Computed values

monoclinic manganese phosphorus trisulfide in #12 was studied in optB88-vdW, where its formation energy per atom equals -0.45 eV per atom.
C15 V2Hf was studied in BEEF-vdW, with its ensemble's spread, where its formation energy per atom equals 0.03 eV per atom.
H-phase AlTi2C was studied in MS2, where its formation energy per atom equals -0.76 eV per atom.
skutterudite Ru4EuSb12 was studied in r2SCAN+D3, where its formation energy per atom equals -0.38 eV per atom.
Within revPBE, C-type lanthana is found to have a formation energy per atom of -3.29 eV per atom. Experiment gives La2O3 (hexagonal, P-3m1) a formation enthalpy of -428.7 kcal/mol (298.15 K).
triclinic tungsten oxytetrafluoride in #2 was studied in optB88-vdW, where its formation energy per atom equals -2.74 eV per atom. In experiments on WOF4 (C2/m), the formation enthalpy is -1394.4 kJ/mol (298.15 K).
Within LAK, orthorhombic SiS2 in Ibam is found to have a formation energy per atom of -0.76 eV per atom. As measured, it has a formation enthalpy of -250.6 kJ/mol (298 K).
YFe3 in R-3m was studied in MS2, where its formation energy per atom equals 0.06 eV per atom.
Within r2SCAN+D4, cubic PdMn in #221 is found to have a formation energy per atom of -0.54 eV per atom.
monoclinic aluminum tribromide in #14 was studied in r2SCAN+D3, where its formation energy per atom equals -1.23 eV per atom. As measured, it has a formation enthalpy of -511 kJ/mol, or -1.32 eV/atom (298 K).
Tl4PbTe3 in I4/mcm was studied in r2SCAN, corrected for spin-orbit coupling, where its formation energy per atom equals -0.34 eV per atom.
Within PBE+D3, monoclinic Nb3Se5Cl7 in #11 is found to have a formation energy per atom of -1.05 eV per atom.
Within revPBE+D3, β-beryllium iodide is found to have a formation energy per atom of -0.46 eV per atom. As measured, BeI2 (phase not stated) has a formation enthalpy of -192.5 kJ/mol (298.15 K).
Within DFT-PBEsol, Heusler AlNbNi2 is found to have a formation energy per atom of -0.45 eV per atom.
tetragonal gadolinium dicarbide was studied in PET-OMat (a learned potential that was trained on PBE), at its own relaxed structure and not DFT's, where its formation energy per atom equals -0.21 eV per atom. Experiment gives it a formation enthalpy of -25 kcal/mol (298 K).
Within MACE-MPA-0 (a learned potential that was trained on PBE), at its own relaxed structure and not DFT's, CdCl2-type nickel(II) chloride in #166 is found to have a formation energy per atom of -0.59 eV per atom. In the lab, it shows a formation enthalpy of -1.055 eV/atom (CdCl2 type).
tetragonal thorium oxyselenide in #129 was studied in RPBE, where its formation energy per atom equals -2.75 eV per atom.
Heusler AlTaNi2 was studied in DFT-PBEsol, where its formation energy per atom equals -0.47 eV per atom.
cubic dysprosium gallium garnet in #230 was studied in BLYP, where its formation energy per atom equals -2.59 eV per atom.
Within BLYP, monoclinic gallium trichloride in #12 (remark: it relaxed far from the starting structure) is found to have a formation energy per atom of -1.17 eV per atom. Experiment gives it a formation enthalpy of -525 kJ/mol (298 K, thermochemical tables).
chalcopyrite copper indium diselenide was studied in DFT-PBEsol, where its formation energy per atom equals -0.41 eV per atom. In the lab, it shows a formation enthalpy of -200 kJ/mol, or -0.52 eV/atom.
cubic Ga4Mn in #229 was studied in optB86b-vdW, where its formation energy per atom equals -0.18 eV per atom.
YMnO3 in P63cm was studied in BEEF-vdW, where its formation energy per atom equals -2.75 eV per atom.
rhombohedral nickel carbonate in #167 was studied in r2SCANh, where its formation energy per atom equals -1.55 eV per atom. Experimentally, NiCO3 (R-3c) has a formation enthalpy of -696.2 kJ/mol (hexagonal, 298 K).
Within HSE06+D3, Heusler InHfPd2 is found to have a formation energy per atom of -0.89 eV per atom.
Within optB86b-vdW, rock salt europium monoxide is found to have a formation energy per atom of -3.03 eV per atom. Experimentally, it has a formation enthalpy of -592 kJ/mol (298 K).
monoclinic Ga3CuK2Se6 in #15 was studied in DFT-PBE, where its formation energy per atom equals -0.81 eV per atom.
HfAu in P4/nmm was studied in r2SCAN+D3, where its formation energy per atom equals -0.59 eV per atom.
corundum-type Ta2Mg4O9 was studied in vdW-DF-cx, where its formation energy per atom equals -2.95 eV per atom.
Within HSE06+D3, hexagonal Sn5Ba in #191 is found to have a formation energy per atom of -0.40 eV per atom.
Within MS2, orthorhombic LuPrSe3 in #63 is found to have a formation energy per atom of -1.96 eV per atom.
Within LAK, cubic PdErSb in #216 is found to have a formation energy per atom of -1.10 eV per atom.